Computed values

When tetragonal Cd3Cu [P4/mmm] is calculated with HSE06 (remark: doubtful), the DOS within ~0.2 eV of E_F is 0.250 states/eV per atom and the Fermi-surface average of v_F is 14.10 10⁵ m/s.
When magnetite (Fe3O4) [Fd-3m] (+3% uniaxial strain along [001], other dimensions held) is calculated with r²SCAN, the DOS within ~0.4 eV of E_F is 0.503 states/eV per atom, the spin polarization near the Fermi level is -99.96 %, the largest atomic spin magnetic moment is 3.968 Bohr magnetons, the energy relative to the unstrained structure is 7.767 meV/atom and the uniaxial stress (tension positive) is 7.528 GPa. Experiment gives unstrained Fe3O4 (Fd-3m) an ordered moment of 4 μB (powder, for Fe, 298 K, A (tetrahedral) site, room temperature uncertain).
When tetragonal Ga4InP2Sb3 [I-4m2] is calculated with r²SCAN, the atomic volume is 26.4 Å^3/atom.
When hexagonal gallium sesquioxide (Ga2O3) [P63/mmc] is calculated with r²SCAN (remark: without LO-TO splitting), the highest phonon wavenumber at q = 0 (without LO–TO splitting) is 717 cm^-1. In the lab, Ga2O3 (monoclinic beta, C2/m) shows a highest zone-centre phonon of 766.7 cm⁻¹ (single crystal, 300 K, Raman scattering).
We ran vdW-DF-cx on MgScAu2Si2 [P-6m2] and found that its atomic volume is 17.6 Å^3/atom.
We ran r²SCAN on AgGa2AsTe2 [I-4m2] and found that its frequency of the lowest Γ-point optical mode (negative values denote imaginary frequencies) is 24.66 cm^-1, its average lattice thermal conductivity at room temperature is 2.856 W m-1 K-1, its phonon thermal conductivity κ_ph in the plane normal to c at room temperature is 3.494 W m-1 K-1 and its lattice thermal conductivity (κ_xx + κ_yy + κ_zz)/3 at room temperature with one isotope per element is 2.887 W m-1 K-1.
We ran r²SCAN on tetragonal Se4SnZr [I-4] and found that its density is 4.414 g/cm^3, its mean nearest-neighbour distance is 2.547 Å, its cell length a is 6.028 Å, its c lattice constant is 10.89 Å and its mean distance d_avg of the 4 nearest atoms from the Zr site is 2.550 Å.
When orthorhombic Co3LaPd2 [Cmmm] ([010] axis strained uniaxially by -1%) is calculated with MACE-MPA-0 (machine-learned potential), the frequency of the lowest Γ-point optical mode (negative values denote imaginary frequencies) is 76.12 cm^-1.
We ran LDA on cubic AuGaLaSr [F-43m] (fixed CaLaAuGa cell) and found that its DOS within ~0.2 eV of E_F is 0.631 states/eV per atom and its Fermi-surface average of v_F is 5.082 10⁵ m/s.
When cubic AlPd2Sn3 [Pn-3m] is calculated with r²SCAN, the maximum zone-centre vibrational frequency of the computational cell is 188.8 cm^-1.
We ran PBEsol on tetragonal ClF5Ge2 [I4mm] and found that its frequency of the lowest Γ-point optical mode (negative values denote imaginary frequencies) is -63.41 cm^-1, its orientationally averaged electronic relative permittivity ε_r,∞ is 2.975, its directionally averaged long-wavelength refractive index is 1.725 and its double refraction (n_e − n_o) is 0.233.
When orthorhombic CuV3 [Cmmm] (at 10 GPa) is calculated with r²SCAN, the longest V bond length in the first coordination shell is 3.035 Å and the volume strain ε_V is -4.781 %.
When tetragonal CuPt [P4/nmm] is calculated with PBEsol, the DOS within ~0.2 eV of E_F is 0.824 states/eV per atom, the Fermi-surface average of v_F is 4.242 10⁵ m/s, the unscreened plasma energy averaged over polarisation directions is 6.653 eV, the basal-plane Drude plasma energy ħω_p is 7.286 eV, the bare c-axis plasma frequency ω_p,c is 5.158 eV and the ρ_0λ averaged over transport directions is 7.289 10⁻¹⁶ Ω m².
We ran PBEsol on orthorhombic cobalt digermanide (CoGe2) [Cmce] (-0.75% isotropic strain within the (001) plane) (remark: without LO-TO splitting) and found that its highest phonon wavenumber at q = 0 (without LO–TO splitting) is 306 cm^-1.
We ran HSE06 on orthorhombic PtW [Amm2] (remark: without LO-TO splitting) and found that its highest phonon wavenumber at q = 0 (without LO–TO splitting) is 197 cm^-1.
When trigonal CdMg2O3 [P-3m1] (+1.6% (10-10) biaxial strain, out-of-plane dimension fixed) is calculated with r²SCAN, the energy relative to the unstrained structure is 5.953 meV/atom and the average in-plane stress (tensile positive) is 5.829 GPa.
We ran PBEsol on cubic BiCuSn [F-43m] (at 3 GPa) and found that its atomic volume is 22.8 Å^3/atom.
When orthorhombic AgRu2W [Cmcm] (fixed WRu2Ir cell) is calculated with HSE06, the DOS within ~0.2 eV of E_F is 0.632 states/eV per atom.
We ran WC on SrYPb4 [I-4m2] and found that its formation energy per atom is -0.24 eV atom⁻¹.
We ran rVV10 on orthorhombic F6NO2Ru [Cmmm] (at 4.5 GPa) (remark: doubtful: it relaxed to a cell whose proportions differ from the given one's by over 8%) and found that its frequency of the lowest Γ-point optical mode (negative values denote imaginary frequencies) is -44.70 cm^-1.
We ran HSE06 on tetragonal NiPdZn2 [P4/mmm] (remark: without LO-TO splitting) and found that its highest phonon wavenumber at q = 0 (without LO–TO splitting) is 237 cm^-1.
We ran PET-MAD-S 1.6 (machine-learned potential) on monoclinic BiKLaRbSe4 [P2/m] and found that its atomic volume is 32.5 Å^3/atom.
We ran HSE06 on CsRbCaCl4 [I4mm] (+2.4% biaxial strain in the (001) plane, other dimensions held) and found that its calculated electronic band gap is 6.16 eV.
When orthorhombic lithium metastannate (Li2SnO3) [Cmmm] is calculated with DSH, the calculated electronic band gap is 5.87 eV.